| Compound | Symmetry | Case | Functional | Remark | Theoretical minimum direct band gap [eV] | experimental value |
|---|---|---|---|---|---|---|
| Ag$_4$ClI$_3$ | P3m1, trigonal | - | HSE06@PBE | - | 2.036 | - |
| CuNa$_2$Cl$_3$ | P-3m1, trigonal | P = 3 GPa | DFT-PBE | - | 2.042 | - |
| tetragonal potassium hexabromostannate | P4/mnc, tetragonal | +1.2% (001) biaxial strain | PBE0@PBE | - | 3.305 | - |
| PbGeSiN4 | I212121 | on the lattice of SnGeSiN4 | HSE06@PBE | - | 2.077 | - |
| cubic barium tin oxide | Pm-3m, cubic | +1% uniaxial strain parallel to [111] | PBE+SOC | - | 1.217 | unstrained BaSnO3 (cubic perovskite, Pm-3m): smallest direct gap 3.1 eV (single crystal, optical transmission) |
| Sc$_2$BeP$_2$Te | P-6m2, hexagonal | - | GW (G0W0@PBE) | - | 2.397 | - |
| GaIn2BP4 | Pm | +3% shear strain between [010] and [001] | HSE06@PBE | - | 0.801 | - |
| AgLi$_3$Cl$_3$Br | I4mm, tetragonal | +2% uniaxial strain parallel to [110] | HSE06@PBE | - | 4.811 | - |
| AgLa$_3$SiS$_7$ | P6$_3$, hexagonal | -2.25% strain along [0001], no Poisson relaxation | DFT-PBEsol | - | 1.902 | - |
| Ti$_2$ZrHfSe$_8$ | Pm, monoclinic | - | DFT-HSE06 | doubtful: the step to a band edge, which was taken from another method's bands, may not hold here | 1.150 | - |
| thallium(I) bromide | - | two-dimensional structure | DFT-HSE06 | - | 3.806 | - |
| TaSbO$_5$ | P2/m, monoclinic | - | HSE06@PBE | - | 3.223 | - |
| Sn$_2$Ge$_3$SiN$_8$ | C2, monoclinic | +2.4% (001) biaxial strain | PBE0@PBE | - | 2.824 | - |
| LiSbSe$_2$ | Cm, monoclinic | - | WC | doubtful: the gap is so narrow that the bands may be crossed or inverted | 0.056 | - |
| sinoite (disilicon dinitride oxide) | - | - | r2SCANh | - | 6.360 | - |
| beta-bismuth monoiodide | - | - | HSE06@PBE | - | 0.986 | band gap 0.09 eV (ARPES) |
| cubic mercury(II) fluoride | - | - | DFT-r2SCAN | - | 1.436 | - |
| SrBaF$_4$ | P4/mmm, tetragonal | - | GW (G0W0@PBE) | - | 9.796 | - |
| disodium tellurite | Pma2, orthorhombic | +1.5% uniaxial strain parallel to [100] | DFT-r2SCAN | - | 3.590 | - |
| MgSnGe$_2$N$_4$ | Cm, monoclinic | - | DFT-PBEsol | - | 1.435 | - |
| CdSnSSe | - | two-dimensional structure, in-plane strain: +1.6%, biaxial | PW91 | - | 0.903 | - |
| AlInP$_2$ | P3m1, trigonal | fixed InAlAs$_2$ cell | DFT (LDA) | - | 0.992 | Al0.5In0.5P (alloy, F-43m): smallest direct gap 2.61 eV (film, 6e+17 carriers per cm³, p-type cladding layer in laser structure, photoreflectance) |
| InAlSe3 | R-3c | at 8 GPa | DFT-HSE06 | - | 1.080 | - |
| STO | P4mm, tetragonal | fixed BaTiO$_3$ cell | HSEsol | - | 3.924 | unstrained SrTiO3 (cubic perovskite, Pm-3m): smallest direct gap 3.75 eV (Γ-Γ) |